formula; space group; measured; theory; E_form [eV per atom]
V2AlC MAX phase; -; formation enthalpy = -188 kJ/mol (give or take 0.037, at 298 K, from a reaction's equilibrium temperature); DFT-PBE; -0.53
Sb2S3; P2_1/m, no. 11; "Sb2S3 (phase not stated): formation enthalpy = -33.9 kcal/mol (lilac form; from rhombic S)"; r2SCAN+rVV10; -0.28
KBr3; Pnma; -; DFT-PBE; -0.92
KRu2Sb2; I4/mmm; -; r2SCAN+rVV10; -0.18
Hf2TiN4; Fd-3m; -; r2SCAN+rVV10; -1.77
GdO(OH); P6_3mc, no. 186; -; r2SCAN+rVV10; -2.67
LaScTeO6; P312, no. 149; -; hybrid DFT (HSE06); -2.58
Cs3Mn4P3Cl2; P4/mmm, no. 123; -; DFT (r2SCAN); -1.19
Pt3Ga; Imma, no. 74; Pt3Ga (Pm-3m): formation enthalpy = -165 kJ/mol (powder, direct synthesis calorimetry at 1373 K); DFT-PBE; -0.44
Ti2Be2CN2; R-3m; -; DFT (r2SCAN); -1.23
NaCaGaN2; P2/m, no. 10; -; r2SCAN+rVV10; -0.62
ZnVP2O7; P2_1/c, no. 14; -; r2SCAN+U; -2.38
BaCo2(PO4)2; P-3, no. 147; -; DFT (r2SCAN); -2.31
Ca3B2N8; Cmmm, no. 65; -; DFT-PBE; -0.57
CsRb2TaTe5; Cm, no. 8; -; r2SCAN+rVV10; -0.80
K2Lu2Bi2F; I4/mmm, no. 139; -; DFT (r2SCAN); -1.31